Simulation summary

We ran r2SCAN meta-GGA on InGaS2Te (Cc) and found that its volume is 29 Å³/atom. We ran HSE06 hybrid DFT on ScSbSe (I4/mmm, tetragonal) and found that its lowest optical phonon at the zone centre (negative if imaginary) is -122.0 cm⁻¹. We ran DFT (PBEsol) on SrRhGe₃ (I4mm, tetragonal) (pressure: 5 GPa) and found that its lowest optical phonon at the zone centre (negative if imaginary) is 108.0 cm⁻¹. We ran DFT (PBEsol) on CsH₂PO₃S (Cm, monoclinic) and found that its volume is 16 Å³/atom. We ran HSE06 hybrid DFT on BaIBr (Pnma, orthorhombic) and found that its computed smallest direct gap is 4.501 eV. Measurements on it find a band gap of 5.58 eV (measured exciton peak). When Ba4Mg3ZnGe4 (I-42m) is calculated with r2SCAN meta-GGA, the volume is 28 Å³/atom. When half-Heusler HfPtGe is calculated with r2SCAN meta-GGA, the hole mass (harmonic mean over directions) is 0.305 m_e. We ran HSE06 hybrid DFT on Rb2O (R-3m) (remark: doubtful: it includes the strain energy of another functional's geometry) and found that its formation energy is -0.9 eV/atom. As measured, Rb2O (cubic, Fm-3m) has a formation enthalpy of -337 kJ/mol (298 K). When wurtzite BAs (P63mc) (at 16 GPa) is calculated with PET-OMAD-S+D3(BJ) (machine-learned potential), the mean lattice thermal conductivity at 300 K is 528.3 W/(m K), the lattice thermal conductivity across the c axis at 300 K is 546.6 W/(m K), the lattice thermal conductivity along the c axis at 300 K is 491.7 W/(m K) and the mean lattice thermal conductivity at 300 K with a single isotope of each element is 553.5 W/(m K). In experiments on BAs (F-43m) at ambient pressure, the thermal conductivity is 1000 W/(m K). In experiments on BAs (zincblende, F-43m) at ambient pressure, the thermal conductivity is 1300 W/(m K) (single crystal, 298 K, nearly defect-free) and the thermal conductivity is 1300 W/(m K) (single crystal, 298 K). We ran DFT-LDA on TiCoAl2 (P4/mmm) and found that its volume is 13 Å³/atom. When alpha-Zn₂V₂O₇ (under +0.75% shear between [010] and [100]) is calculated with r2SCAN meta-GGA, the mean distance to the nearest neighbour is 1.741 Å, the shortest distance from Zn to its first shell of neighbours is 1.940 Å and the longest distance from Zn to its first shell of neighbours is 2.091 Å. We ran OFR2 on Nb₅Zn (P-62m, hexagonal) and found that its density of states within about 0.2 eV of the Fermi level is 1.268 states/eV per atom.